Calculated properties

IrAuS2 in R-3m was studied in PET-OMat-S (machine-learned potential), where its c44 equals 19.00 GPa, its Poisson's ratio (Hill) equals 0.359, its polycrystalline longitudinal elastic wave velocity v_l equals 4.093 km s⁻¹, its transverse acoustic velocity v_T in polycrystalline form equals 1.921 km s⁻¹ and its Debye characteristic temperature from elastic data equals 238.6 K.

NiCuC4N4 in Cmcm was studied in HSE06+D3(BJ), where its theoretical band gap E_g equals 3.70 eV. Experimentally, NiCuC4N4 (Cmcm) has a band gap of 2.7 eV (powder, diffuse reflectance edge).

Within LDA, MgAg2TiSe4 in I-4 is found to have an ε_∞ (isotropic average) of 9.020 and a directionally averaged long-wavelength refractive index of 3.003.

Within N12, Al2AgNaS4 in I-4 (+2% biaxial strain in the (001) plane) is found to have a theoretical band gap E_g of 2.66 eV.